At the DFT-PBEsol level, Ni₂CuSn [Ama2] shows a calculated E_gap of 0.00 eV. At the DFT-HSE06 level, InGaPSb [Pm] (remark: doubtful: the step to a band edge, which was taken from another method's bands, may not hold here) shows a calculated E_gap of 0.00 eV. According to PBE0@PBE, a (110)-oriented surface of LaSO [Cmce] (5.4 Å slab) has a calculated E_gap of 4.07 eV. In experiments on LaSO (Cmce), the optical gap is 2.56 eV (the onset of absorption within the sulphur pairs, at an unstated temperature, by diffuse reflectance, on a powder). At the DFT-HSE06 level, a (112̄0)-oriented surface of HgZnSSe [R3m] (16.3 Å slab) shows a calculated E_gap of 1.73 eV. At the DFT (LDA) level, a (010)-oriented surface of TaNbW₂O₈ [Cmmm] (7.0 Å slab) shows a calculated E_gap of 0.00 eV. At the PBE0@PBE level, a 2D sheet of HfSSe [R3m] (number of layers: 4) shows a calculated E_gap of 1.57 eV. According to PBE0@PBE, a (010)-oriented surface of m-HfO₂ (7.8 Å slab) has a calculated E_gap of 4.13 eV. In the lab, bulk HfO2 (monoclinic, P21/c) shows a band gap of 5.8 eV. At the HSE03 level, a 2D sheet of Hf₄Zr₂Se₁₁S shows a calculated E_gap of 0.96 eV.